Within HSE06 hybrid DFT, trigonal Ni3Al2Sn in P-3m1 is found to have a density of states within about 0.2 eV of the Fermi energy of 0.221 states/eV per atom, a Voigt–Reuss–Hill shear modulus of 57.40 GPa, a Young's modulus E in the Hill approximation of 153.9 GPa, a C11 of 260.3 GPa, a C12 of 113.5 GPa and a C13 of 113.7 GPa.
Within SevenNet-l3i5 (machine-learned potential), orthorhombic CrRh in Pmma (at a pressure of 2 GPa) is found to have an atomic volume of 13.0 Å3/atom.
tetragonal Ni5Ag in P4/mmm (cell parameters taken from Ni5Cu) was studied in DFT (PBEsol), where its calculated band-gap energy equals 0.00 eV.
Within DFT-LDA, Sn2BiSbTe5 in R3m is found to have an atomic volume of 32.2 Å3/atom.
orthorhombic Sc2InGaN4 in Amm2 (-1.2% uniaxial deformation along [100]) was studied in DFT (PBEsol), where its E_strained − E_unstrained equals 1.100 meV per atom and its σ_uniaxial (tensile > 0) equals -2.000 GPa.
orthorhombic Cu2IrAg in Pmmm was studied in MACE-MPA-0 (machine-learned potential), where its bulk elastic modulus equals 130 GPa.
Within DFT (PBEsol), tetragonal NaCuS in P4/nmm is found to have a ΘD (elastic) of 348.9 K.
As measured, SrZnO2 (Pnma) has a = 5.84, b = 3.35, c = 11.37 Å (diffraction, on the paper's own axes). SrZnO2 in Pnma was studied in r2SCAN meta-GGA, where its unit-cell edge length a equals 5.818 Å, its cell length b equals 3.337 Å, its unit-cell edge length c equals 11.33 Å, its theoretical density equals 5.586 g cm⁻³, its mean NN distance equals 2.110 Å and its mean Sr–neighbor distance (7 nearest neighbors) equals 2.606 Å.
Within r2SCAN+rVV10, fluorite-type PtAl2 is found to have a density of states within about 0.4 eV of the Fermi energy of 0.383 states/eV per atom.
B33 NiTi in Cmcm (-0.5% biaxial strain in the (001) plane) was studied in HSE06 hybrid DFT, where its lowest optical-branch frequency at the BZ center (negative for an imaginary mode) equals 165.1 cm^-1.
monoclinic CaC2N2Se2 in C2/c (+2.4% uniaxial deformation along [010]) was studied in HSE06 hybrid DFT, where its lowest optical-branch frequency at the BZ center (negative for an imaginary mode) equals 44.74 cm^-1.
Within PET-MAD-S 1.6 (machine-learned potential), monoclinic La6Te4SO in C2/m (at a pressure of 4 GPa) is found to have a lowest optical-branch frequency at the BZ center (negative for an imaginary mode) of 50.61 cm^-1.
Within PET-OMAD-S (machine-learned potential), cubic Re3Sn in Pm-3n (remark: without LO-TO splitting) is found to have a top zone-centre optical mode of 218 cm^-1.
rhombohedral SrClBr in R-3m (ε_biax = -1% in the (11-20) plane) was studied in HLE17, where its calculated band-gap energy equals 6.21 eV.
orthorhombic CdHg2Zn2Te5 in Imm2 was studied in DFT (PBEsol), where its Voigt–Reuss–Hill shear modulus equals 17.04 GPa, its Young's modulus E in the Hill approximation equals 45.36 GPa, its Poisson's ratio from the Hill-averaged bulk and shear moduli equals 0.331, its longitudinal sound speed in the polycrystalline material equals 3.170 km s⁻¹, its polycrystalline transverse sound velocity equals 1.593 km s⁻¹ and its ΘD (elastic) equals 168.0 K.
cubic BeTe in F-43m was studied in r2SCAN meta-GGA, where its atomic volume equals 22.6 Å3/atom.